* VInO3 (C2/c, No. 15), randomly substituted solid solution: r2SCAN+U cell volume per atom 11 Å³ per atom
* (Sc0.25Gd0.75)2O3 (Ia-3, No. 206), randomly substituted solid solution: r2SCAN meta-GGA cell volume per atom 15 Å³ per atom
* La2BC (C2/m): r2SCAN+rVV10 cell volume per atom 24 Å³ per atom
* NbFeAs (Pnma): r2SCAN meta-GGA cell volume per atom 15 Å³ per atom
* C0.969Si0.031 (Fd-3m, No. 227), randomly substituted solid solution: r2SCAN meta-GGA cell volume per atom 6 Å³ per atom
* La3 Se4 (I-43d, No. 220): r2SCAN+rVV10 cell volume per atom 27 Å³ per atom; vs observed: volume = 26.45 Å³/atom (diffraction)
* Hf0.125Zr0.875SiO4 (I41/amd, No. 141), randomly substituted solid solution: r2SCAN meta-GGA cell volume per atom 11 Å³ per atom
* Cu2MgO4 (I41/a): r2SCAN meta-GGA cell volume per atom 10 Å³ per atom
* Pd2Si0.476As0.524 (P-62m, No. 189), randomly substituted solid solution: r2SCAN meta-GGA cell volume per atom 15 Å³ per atom
* Gd0.5Y0.5TaO4 (C2/c, No. 15), randomly substituted solid solution: r2SCAN meta-GGA cell volume per atom 12 Å³ per atom
* C16H6Cu2N16 (P21/c): r2SCAN+rVV10 cell volume per atom 12 Å³ per atom
* Ni0.233Ru0.767Al (Pm-3m, No. 221), randomly substituted solid solution: r2SCAN meta-GGA cell volume per atom 13 Å³ per atom
* Nb0.5Cr1.5AlC (P63/mmc), random alloy: r2SCAN meta-GGA cell volume per atom 12 Å³ per atom
* YSi0.5Ga0.5 (Cmcm, No. 63), randomly substituted solid solution: r2SCAN meta-GGA cell volume per atom 23 Å³ per atom
* Lu2Ru0.5Ti1.5O7 (Fd-3m, No. 227), randomly substituted solid solution: r2SCAN meta-GGA (remark: The cell didn't keep the structure that is given, since the atoms of one kind of site moved 0.12 Å together, so its values are those of a distorted form) cell volume per atom 11 Å³ per atom
* B8 Cu1 Dy2 O16 (P21/c, No. 14): r2SCAN meta-GGA cell volume per atom 10 Å³ per atom; vs observed: volume = 9.87 Å³/atom (diffraction)
* Ge0.938Ag0.062S (Pnma, No. 62), randomly substituted solid solution: r2SCAN+rVV10 cell volume per atom 21 Å³ per atom
* Ba2LaAg5S6 (C2/m): r2SCAN meta-GGA cell volume per atom 24 Å³ per atom; vs observed: volume = 23.47 Å³/atom (diffraction)
* CoSBr (Pmmn): r2SCAN+rVV10 cell volume per atom 20 Å³ per atom
* Ga3AlP4 (I-42m): r2SCAN meta-GGA cell volume per atom 20 Å³ per atom
* Nb1.167V3.833Se4 (I4/m, No. 87), randomly substituted solid solution: r2SCAN meta-GGA cell volume per atom 19 Å³ per atom
* Ti5Ge1.5Ga1.5 (P63/mcm, No. 193), randomly substituted solid solution: r2SCAN meta-GGA cell volume per atom 16 Å³ per atom
* Sc4AsTe4 (C2/m): r2SCAN+rVV10 cell volume per atom 26 Å³ per atom
* V0.238Ti0.762Te2 (P-3m1, No. 164), randomly substituted solid solution: r2SCAN+rVV10 cell volume per atom 27 Å³ per atom
* Mo3S4 (P-1): r2SCAN meta-GGA cell volume per atom 16 Å³ per atom; vs observed: Mo3S4 (R-3): volume = 18.99 Å³/atom (diffraction)
* BaCu2P4 (Fddd): r2SCAN meta-GGA cell volume per atom 19 Å³ per atom
* Ag0.733Cu0.267AlO2 (R-3m, No. 166), randomly substituted solid solution: r2SCAN meta-GGA cell volume per atom 11 Å³ per atom
* cubic SrF2: r2SCAN meta-GGA cell volume per atom 16 Å³ per atom; vs observed: volume = 15.54 Å³/atom (diffraction)
* skutterudite IrP3 (Im-3): r2SCAN meta-GGA cell volume per atom 16 Å³ per atom
* Cl1 Mn1 O3 Sr2 (P4/nmm, No. 129): r2SCAN+U cell volume per atom 16 Å³ per atom; vs observed: volume = 15.54 Å³/atom (diffraction)
* MgTa1.786Bi0.214O6 (P42/mnm), random alloy: r2SCAN meta-GGA cell volume per atom 12 Å³ per atom
* Y0.75Ca0.25PtGe2 (Immm, No. 71), randomly substituted solid solution: r2SCAN meta-GGA cell volume per atom 19 Å³ per atom